First-principles data

The point defect Cu$_\text{Se}^{0}$ in potassium copper selenide (KCuSe) (P6$_{3}$/mmc) (24-atom supercell) was studied in HSE06, where its calculated widest band gap in the vicinity of the Fermi level equals 0.594 eV and its calculated HOMO-LUMO gap equals 0.000 eV.
The (001) surface of Pd6CuAl2 (Fmmm) (6.1 Å film) was studied in LDA, where its calculated band gap E$_{g}$ equals 0.00 eV.
A (001)-oriented surface of zirconium sulfide (ZrS$_{2}$) (Fd$\bar{3}$m) (10.3-Å-thick slab) was studied in HISS, where its valence band maximum below the vacuum level equals 6.86 eV. In experiments on ZrS2 (P-3m1), the ionisation energy is 6.9 eV (single crystal, (001) face, photoemission threshold).
The point defect Se$_\text{Sb}$ (site 1 of 2) in ordered In$_{0.75}$Ga$_{0.25}$Sb (C2) (sublattice concentration 1/12) was studied in r²SCAN, where its DOS near E$_{F}$ (about ±0.4 eV) equals 0.383 states/eV per atom.
Al1 Cd1 Cu1 Hg1 S4 (I-4, no. 82) was studied in r²SCAN, where its elastic constant C$_{33}$ equals 88.36 GPa, its elastic constant C$_{44}$ equals 34.61 GPa, its CuHg$_{2}$AlS$_{4}$–CuCd$_{2}$AlS$_{4}$ mixing energy (I$\bar{4}$ endmembers as reference) equals -0.328 meV per atom, its ν$_{VRH}$ equals 0.346, its speed of sound (longitudinal, polycrystalline) equals 4.539 km s⁻¹ and its polycrystalline shear wave velocity equals 2.203 km s⁻¹.
A neutral Cr vacancy (site 1 of 2) in MnCr2GeSe6 (R3) (30-atom cell, from the pure elements) was studied in HSE06 (remark: doubtful: it includes the strain energy of another functional's geometry), where its E$_{f}$ equals 3.49 eV.
Vanadium replacing Mo in Mo$_{2}$CrMn$_{3}$ intermetallic (R$\bar{3}$m) (sublattice concentration 1/8) was studied in PET-OMat-S (machine-learned potential), where its energy of substitution equals -0.07 eV.
MoFe$_{2}$Pt$_{3}$ intermetallic (P4/mmm) was studied in PBEsol, where its B$_{0}$ equals 249 GPa.
Within HSE06, Pt$_{2}$SSe$_{2}$Te (P2$_{1}$) is found to have an electron band mass of 0.57 m_0.
Zn$_{2}$Ca$_{2}$SiGe(11$\bar{2}$0) surface (P$\bar{6}$m2) (4.2-Å-thick slab) was studied in r²SCAN, where its valence band maximum below the vacuum level equals 3.30 eV.
The (110) surface of FeIr2Ni8 (C2/m) (10.3 Å film) was studied in PBEsol, where its mean nearest-neighbour distance equals 2.430 Å, its geometric slab thickness excluding atomic radii equals 9.592 Å and its minimum nearest-neighbour distance equals 2.365 Å.
Within r2SCAN+D3(BJ), a 2D slab of Ti$_{2}$Hf$_{3}$S$_{2}$Se$_{8}$ (C2/m) (2 monolayers) is found to have a mean nearest-neighbour distance of 2.548 Å, a separation of the outermost nuclei along the surface normal of 9.314 Å and an average spacing between adjacent layers of 6.111 Å.
Within r2SCAN+D3(BJ)-ATM, NbAgIn$_{2}$ intermetallic (P4/mmm) is found to have a DOS near E$_{F}$ (about ±0.4 eV) of 0.314 states/eV per atom.
A (110)-oriented surface of MnFe$_{3}$PtPd intermetallic (Pmm2) (6.4-Å-thick slab) was studied in r²SCAN, where its total magnetic moment per atom equals 2.35 μB per atom.
The point defect Kr$_\text{i}^{0}$ in MgY$_{2}$Pd$_{3}$Al$_{4}$ intermetallic (P$\bar{4}$m2) (30-atom supercell) was studied in r²SCAN, where its DOS near E$_{F}$ (about ±0.4 eV) equals 0.469 states/eV per atom.
Within PBEsol, the (110) surface of V2FeNiSn2 (I-42d) (8.1 Å film) (remark: doubtful) is found to have a WF of 4.56 eV.
Within HSE06, a (10$\bar{1}$0)-oriented surface of cobalt gallium germanide (Co$_{2}$Ga$_{2}$Ge) (P$\bar{3}$m1) (3.4-Å-thick slab) is found to have a calculated band gap E$_{g}$ of 0.00 eV.
L12 InPt$_{3}$(311) surface (Pm$\bar{3}$m) (7.2-Å-thick slab) was studied in PBEsol, where its E$_{surf}$ equals 1.89 J/m2.
Within PET-OMat-S (machine-learned potential), a (100)-oriented surface of Mn$_{2}$Fe$_{3}$Ni$_{2}$ intermetallic (C2/m) (4.9-Å-thick slab) (remark: not the ground state) is found to have an E$_{surf}$ of 2.38 J/m2.
Within HSE06, zinc cadmium tin antimonide (ZnCdSn$_{2}$Sb$_{4}$) (I$\bar{4}$) is found to have a cell volume per atom of 33.1 A^3/atom.
Ni substituting for Cr in Rb2CrH5 (P4/mmm) (1 in 4) was studied in PBEsol (remark: not the ground state), where its energy of substitution equals -0.92 eV.
The point defect Se$_\text{I}$ in CaCs$_{2}$Cl$_{2}$I$_{2}$ (I4/mmm) (sublattice concentration 1/10) was studied in PBEsol, where its energy of substitution equals 2.62 eV.
MnKSbI$_{6}$(11$\bar{2}$0) surface (P312) (15.1-Å-thick slab) was studied in HSE06, where its mean nearest-neighbour distance equals 2.893 Å, its geometric slab thickness excluding atomic radii equals 14.65 Å and its minimum nearest-neighbour distance equals 2.646 Å.
Within r²SCAN, the point defect In$_\text{Zn}$ (site 2 of 2) in magnesium mercury zinc telluride (MgHgZn$_{2}$Te$_{4}$) (R3m) (sublattice concentration 1/8) is found to have a unit cell dimension a of 4.510 Å, a c-axis lattice parameter of 44.07 Å, a mean distance between the dopant and its 4 nearest neighbours of 2.894 Å and a volumetric strain based on volume per atom of 2.619 %.